Computed values

Compound; Symmetry; Case; measured; Theory; Remark; Result
TeSe2; C2/m, No. 12; -; -; evGW0@r2SCAN; -; theoretical lowest direct band-gap energy E_dir 1.106 eV
La2YCu3O6; C2/m; (110) surface, 10.8 Å film; -; DFT-HSE06; -; theoretical lowest direct band-gap energy E_dir 3.670 eV
lithium aluminum selenide(110) slab; I-42d, No. 122; 6.2 Å film; bulk LiAlSe2 (Pna21): band gap = 3.6 eV (powder, optical band gap); DFT-HSE06; -; theoretical lowest direct band-gap energy E_dir 3.333 eV
In4AlP2As3; Cm; (010) surface, 8.4 Å film; -; DFT-HSE06; -; theoretical lowest direct band-gap energy E_dir 1.868 eV
GeSi2O6; C2/c; -; -; DFT-HSE06; -; theoretical lowest direct band-gap energy E_dir 6.755 eV
BaSI; C2/m; (010) surface, 9.5 Å film; -; WC; -; theoretical lowest direct band-gap energy E_dir 1.541 eV
ordered HfS1.5Te0.5; Pm, No. 6; two-dimensional structure, 1 layer; -; HISS+SOC; -; theoretical lowest direct band-gap energy E_dir 0.900 eV
tetragonal hafnia(100) slab; -; 5.3 Å film; bulk HfO2 (monoclinic, P21/c): smallest direct gap = 5.61 eV (powder, 300 K, diffuse reflectance); PBE0@PBE; doubtful: the cell's symmetry or starting geometry may have kept it from a lower structure; theoretical lowest direct band-gap energy E_dir 4.981 eV
OsBiSe; P21/c; (010) surface, 12.8 Å film; -; DFT-HSE06; -; theoretical lowest direct band-gap energy E_dir 0.838 eV
Cu2GaAsSe4; I-42m; -; -; DFT-HSE06; -; "theoretical lowest direct band-gap energy E_dir 1.099 eV; directionally averaged hole effective mass (harmonic mean) 0.475 m₀"
ordered In0.5Al0.5P0.5Sb0.5(11-20) slab; P3m1, No. 156; 8.5 Å film; -; mBEEF; -; theoretical lowest direct band-gap energy E_dir 1.597 eV
Sc4GeTe4(110) slab; C2/m, No. 12; 3.8 Å film; -; DFT-HSE06; -; theoretical lowest direct band-gap energy E_dir 1.036 eV
Cs2BaI4; C2/m; -; -; DFT-PBEsol; -; theoretical lowest direct band-gap energy E_dir 3.465 eV
MgZrRhIn; F-43m, No. 216; -; -; DFT-PBEsol; -; theoretical lowest direct band-gap energy E_dir 1.139 eV
HgZn2S3; Imm2; -; -; DFT-r2SCAN; -; theoretical lowest direct band-gap energy E_dir 1.386 eV
B-Ta2O5; C2/c; -; Ta2O5 (Amm2): band gap = 4.0 eV (powder, diffuse reflectance); DFT-HSE06; -; theoretical lowest direct band-gap energy E_dir 4.853 eV
Lu2O2Se; P63/mmc; -; -; DFT-HSE06; -; theoretical lowest direct band-gap energy E_dir 2.950 eV
Cs2AgCuBr6; I4/mmm; (100) surface, 7.4 Å film; -; HISS+SOC; -; theoretical lowest direct band-gap energy E_dir 1.675 eV
LaSeF; P63/mmc; (11-20) surface, 4.2 Å film; bulk LaSeF (P63/mmc): band gap = 2.81 eV (powder, diffuse reflectance); DFT-HSE06; -; theoretical lowest direct band-gap energy E_dir 2.748 eV
Ag3BrI2(010) slab; Imm2, No. 44; 13.5 Å film; -; DFT-PBEsol; -; theoretical lowest direct band-gap energy E_dir 1.487 eV
Cs2RuO2Cl4; I4/mmm, No. 139; -; -; HISS+SOC; -; theoretical lowest direct band-gap energy E_dir 4.027 eV
GaAl2N3; -; slab cut parallel to the (010) plane, about 14 Å thick ({110} on the underlying cubic axes), with B for the outermost Al; -; DFT-PBEsol; -; theoretical lowest direct band-gap energy E_dir 1.960 eV
ordered In0.8Ga0.2As0.4Sb0.6(100) slab; I-4m2, No. 119; 8.9 Å film; -; DFT-PBEsol; -; theoretical lowest direct band-gap energy E_dir 0.413 eV
HgTlCl; P4/nmm; (100) surface, 4.4 Å film; -; HSE12; -; theoretical lowest direct band-gap energy E_dir 3.563 eV
ordered Rb0.6Li0.4I(010) slab; Immm, No. 71; 6.1 Å film; -; DFT-HSE06; -; theoretical lowest direct band-gap energy E_dir 4.470 eV
ordered In0.8Al0.2N(100) slab; I-4m2, No. 119; 5.1 Å film; -; PBEsol+D3(BJ); doubtful: the cells may differ in a second way, such as a distortion that only some of them made, so their differences needn't come from the stated change; theoretical lowest direct band-gap energy E_dir 0.456 eV
HfSeTe; Cm, No. 8; two-dimensional structure, 1 layer; -; HSE06+D3(BJ); -; theoretical lowest direct band-gap energy E_dir 0.517 eV
In2HfSiO7; Cm, No. 8; -; -; mBEEF; -; theoretical lowest direct band-gap energy E_dir 3.557 eV
ZnInNO(100) slab; Pca21, No. 29; 11.7 Å film; -; DFT-HSE06; -; theoretical lowest direct band-gap energy E_dir 1.514 eV
CaAuP; P63/mmc; (11-20) surface, 4.2 Å film; -; DFT-HSE06; -; theoretical lowest direct band-gap energy E_dir 1.522 eV
CaSn2Br6; C2/m, No. 12; -; -; DFT-HSE06; -; theoretical lowest direct band-gap energy E_dir 3.117 eV
CuCdGaS3(010) slab; Cm, No. 8; 5.7 Å film; -; HSE12s; -; theoretical lowest direct band-gap energy E_dir 2.496 eV